{"compound": "Mn2Ta Laves phase", "method": "DFT (r2SCAN)", "wavenumber of the lowest-lying optical phonon at the Brillouin zone centre (negative if imaginary) [1/cm]": 71.74}
{"compound": "Ti2Ba2N3F3", "space_group": "Cm", "method": "DFT (LDA)", "calculated energy band gap [eV]": 0.00}
{"compound": "SnSiO4", "space_group": "P2", "method": "vdW-DF-cx", "electron effective mass m* [m0]": 0.47}
{"compound": "Al (aluminum)", "space_group": "R-3c", "method": "PET-OMAD-S (machine-learned potential)", "volume [Å^3/atom]": 16.6, "experimental value": "Al (Fm-3m): volume = 16.41 Å³/atom (diffraction)"}
{"compound": "LaH2F", "space_group": "P6/mmm", "method": "SevenNet-l3i5+D3(BJ) (machine-learned potential)", "remark": "without LO-TO splitting", "highest phonon wavenumber at q = 0 (without LO–TO splitting) [1/cm]": 1507}
{"compound": "Ti6NbN7", "space_group": "R-3m", "method": "PET-MAD-S 1.6 (machine-learned potential)", "B0 [GPa]": 256}
{"compound": "Ba2AlTaO6", "space_group": "Fm-3m", "system": "started as Fm-3m", "method": "DFT (PBEsol)", "E_form [eV atom⁻¹]": -3.12}
{"compound": "c-boron nitride", "method": "DFT (r2SCAN)", "remark": "doubtful: it includes the strain energy of another functional's geometry", "E_form [eV atom⁻¹]": -1.32, "experimental value": "formation enthalpy = -266.1 kJ/mol, or -1.379 eV/atom (cubic (c-BN), 298 K)"}